[PBEsol] tantalum indium carbide (Ta₂In₂C) (R3̄m, #166): atomic volume = 17 A^3/atom
[r2SCAN] zirconium cobalt nickel germanide (ZrCo₅NiGe₆) (Cmm2, #35), biaxial ε∥ = -2%, (010) plane: first-shell Ge bond distance (max.) = 2.620 Å, relative change in the (010) interplanar spacing = 1.408 %
[MACE-MPA-0 (machine-learned potential)] intermetallic LaMgAl₄ (F4̄3m, #216) (remark: doubtful: the cell is unstable against strain in DFT): B0 = 59 GPa
[HSE06+D3] zirconium trisulfide (Cmcm, #63), +0.5% uniaxial deformation along [001]: unit-cell edge length a = 5.115 Å, lattice constant b = 18.50 Å, length of lattice vector c = 3.639 Å, mass density = 3.615 g/cm^3, average nearest-neighbor distance = 2.324 Å, distance from zirconium to the closest atom in its first coordination shell = 2.599 Å; vs expt.: unstrained ZrS3 (monoclinic, P21/m): density 3.66 g/cm³ (298 K)
[PET-OMat-S (machine-learned potential)] intermetallic V₂Pb (I4/mmm, #139): lowest optical phonon frequency at Γ (imaginary shown as negative) = 135.8 cm^-1
[r2SCAN+rVV10] intermetallic TiV₂Mo (Immm, #71): density of states N(E) averaged over approximately EF ± 0.2 eV = 1.285 states/eV per atom, avg. Fermi velocity vF = 3.093 10⁵ m/s
[LAK] O1-NiO2 (P-3m1), +1.5% uniaxial strain along [0001] (remark: doubtful): orientationally averaged effective hole mass (harmonic average) = 3.718 mₑ
[PBEsol+SOC] full-Heusler MnCo₂Ge, biaxial ε∥ = +2%, (111) plane: density of states N(E) averaged over approximately EF ± 0.2 eV = 0.320 states/eV per atom, max. atomic spin moment ms = 3.026 μ_B, largest single-atom μ_orb (magnitude) = 0.029 μ_B; vs expt.: unstrained MnCo2Ge (L21, Fm-3m): ordered moment 3.6 μB (for Mn)
[r2SCAN] copper zinc oxide (Cu₂ZnO₄) (I4₁/amd, #141): calculated bandgap energy = 0.6 eV
[r2SCAN] RuCo2CuRh2Al6 (Pmm2): E_f = -0.7 eV per atom
[r2SCAN] intermetallic Zr₅TaRu₈Ga₂ (P2/m, #10), biaxial ε∥ = +0.8%, (100) plane: density of states N(E) averaged over approximately EF ± 0.4 eV = 0.285 states/eV per atom, strain energy = 2.121 meV per atom, half-trace of the in-plane stress tensor (compression negative) = 2.586 GPa
[RPA@r2SCAN] intermetallic V₅W₄ (P3̄m1, #164): E_f = -0.1 eV per atom
[r2SCAN] Cr2Se2ClI (Pmm2), +2% biaxial strain in the (001) plane: max. atomic spin moment ms = 3.182 μ_B
[HSE06] titanium oxide (Ti₄O₅) (I4/m, #87), biaxial ε∥ = +1%, (001) plane: density of states N(E) averaged over approximately EF ± 0.2 eV = 0.301 states/eV per atom, strain energy = 3.042 meV per atom, half-trace of the in-plane stress tensor (compression negative) = 4.675 GPa
[LDA] indium cadmium telluride (In₂CdTe₂) (P2₁/m, #11) (remark: doubtful: it includes the strain energy of another functional's geometry): E_f = -0.1 eV per atom
[rSCAN] intermetallic TiAl₂ (Pmmn, #59): density of states N(E) averaged over approximately EF ± 0.2 eV = 0.637 states/eV per atom
[evGW@r2SCAN] beta-indium monoselenide, under +2.4% shear between [11̄00] and [112̄0]: calculated bandgap energy = 1.5 eV; vs expt.: InSe (P63/mmc): band gap 1.34 eV (as the energy of the lowest free exciton, at 17 K, by optical absorption, on a single crystal)
[AM05] SrAl2ZrO6 (P4/mmm): atomic volume = 10 A^3/atom
[HSE06] K₃TeO₃F₃ (R3, #146), biaxial ε∥ = +1.5%, (0001) plane: effective mass of electrons = 0.68 mₑ
[PBEsol] intermetallic Ru₃Ga (Fm3̄m, #225) (remark: without LO-TO splitting): highest optical phonon frequency at Γ = 213 cm^-1
[r2SCAN] copper cobalt iodide (Cu₂CoI₄) (Fmm2, #42), biaxial ε∥ = +1.5%, (001) plane: unit-cell edge length a = 8.684 Å, lattice constant b = 8.688 Å, length of lattice vector c = 11.58 Å, mass density = 5.274 g/cm^3, average nearest-neighbor distance = 2.597 Å, distance from copper to the closest atom in its first coordination shell = 2.613 Å
[r2SCAN] germanium monoselenide (P6₃/mmc, #194): atomic volume = 23 A^3/atom; vs expt.: GeSe (Pnma): volume 22.91 Å³/atom (diffraction)
[HSE06] vanadium boride (VB₄) (Immm, #71), lattice parameters set to NbB₄ values: calculated bandgap energy = 0.0 eV
[PBEsol] scandium tantalum oxide (Sc₆TaO₁₂) (R3̄, #148): unit-cell edge length a = 9.254 Å, length of lattice vector c = 8.704 Å, mass density = 4.960 g/cm^3, average nearest-neighbor distance = 2.022 Å